Simulation summary

- tetragonal HgCuLiSiS₄ (space group I4̄): HISS calculated energy band gap 2.79 eV
- BaSrGa (space group F-43m): PBEsol electronic DOS in a window of about ±0.2 eV centered on the Fermi energy 1.132 states/eV per atom, average band velocity magnitude at E_F 2.784 10⁵ m/s, Voigt–Reuss–Hill shear modulus 11.14 GPa, Young's modulus E in the Hill approximation 28.35 GPa, elastic stiffness constant C11 45.03 GPa, elastic stiffness constant C12 8.59 GPa
- tetragonal NaClF (space group I4/mmm): SevenNet-0 (machine-learned potential) V/N 18.6 Å^3/atom
- rhombohedral AlTiCe₂O₆ (space group R3̄): r²SCAN net magnetic moment μ 0.30 μB/atom
- tetragonal PtSr₂H₄ (space group I4/mmm): HSE06 calculated smallest direct gap 1.876 eV
- MgZnTe2 (space group I-42d), -1% biaxial strain in the (110) plane: PBEsol minimum optical phonon frequency ω_min at the Γ point (imaginary modes negative) 49.22 1/cm
- CsZn4P2As (space group P4/mmm): mTASK CBM effective mass 0.22 mₑ
- rhombohedral Zn₈S₆SeTe (space group R3m): HSE06 calculated smallest direct gap 1.112 eV
- BP (space group Fmm2): LDA V/N 16.1 Å^3/atom [measured: BP (F-43m): volume = 11.77 Å³/atom (diffraction)]
- Ni2CuIn (space group Pmmm): PBEsol electronic DOS in a window of about ±0.2 eV centered on the Fermi energy 0.455 states/eV per atom, average band velocity magnitude at E_F 4.840 10⁵ m/s, Voigt–Reuss–Hill shear modulus 53.47 GPa, Young's modulus E in the Hill approximation 144.6 GPa, isotropically averaged Drude plasma energy 5.210 eV, orientationally averaged ρλ figure of merit 10.61 10⁻¹⁶ Ω m²
- monoclinic Hg₂PbS₃ (space group Cc): PBEsol (remark: doubtful: the cell's symmetry or starting geometry may have kept it from a lower structure) minimum optical phonon frequency ω_min at the Γ point (imaginary modes negative) 16.30 1/cm
- monoclinic Er₂Ba₂O₅ (space group C2/m), +0.75% biaxial strain in the (010) plane: PET-OMat-S+D3(BJ) (machine-learned potential) strain energy 0.739 meV/atom, average in-plane stress (σ_xx + σ_yy)/2 (tensile > 0) 0.890 GPa
- rhombohedral LaRbKCsI₆ (space group R3): PBEsol Θ_D (elastic) 69.40 K
- tetragonal SnAg₂SrSi (space group I4mm): r²SCAN bulk modulus K 66 GPa
- rhombohedral IrRbS₂ (space group R3̄m): PBEsol (remark: without LO-TO splitting) highest Γ-point phonon frequency 342 1/cm
- monoclinic Nb₂Ba₂O₇ (space group C2/m), at 4 GPa: r²SCAN V/N 16.8 Å^3/atom
- hexagonal InPtTi (space group P6₃/mmc): PBEsol electronic DOS in a window of about ±0.2 eV centered on the Fermi energy 0.667 states/eV per atom, isotropically averaged Drude plasma energy 4.905 eV, ħω_p,ab 3.233 eV, intraband plasma energy for polarisation parallel to the c axis 7.161 eV, orientationally averaged ρλ figure of merit 10.51 10⁻¹⁶ Ω m², (ρλ)_ab 22.22 10⁻¹⁶ Ω m²
- orthorhombic TaCu₃S₂Te₂ (space group Cmm2), +3% uniaxial strain along [010]: r²SCAN longest S–neighbour distance in the first coordination sphere 2.372 Å, average lateral strain -0.487 %
- rutile SnO2 (space group P42/mnm), -3% uniaxial strain along [001]: PBEsol minimum optical phonon frequency ω_min at the Γ point (imaginary modes negative) 94.13 1/cm
- L10 GaTi (space group P4/mmm): PET-MAD-S 1.6 (machine-learned potential) V/N 15.5 Å^3/atom
- trigonal HfCrAs₂ (space group P3̄m1), -2% biaxial strain in the (0001) plane: N12 net magnetic moment μ 0.00 μB/atom
- hexagonal InRh₃CaGe (space group P6̄m2): HSE06 Voigt–Reuss–Hill shear modulus 54.87 GPa, Young's modulus E in the Hill approximation 143.8 GPa, elastic stiffness constant C11 159.2 GPa, elastic stiffness constant C12 83.00 GPa, elastic stiffness constant C13 105.5 GPa, elastic stiffness constant C33 286.6 GPa
- tetragonal Ti₂Zr₃Mg (space group P4/mmm): LDA ΔE_f 0.02 eV per atom
- InGa2P2As (space group I-4m2), at 1.5 GPa: GFN1-xTB (tight binding) V/N 23.2 Å^3/atom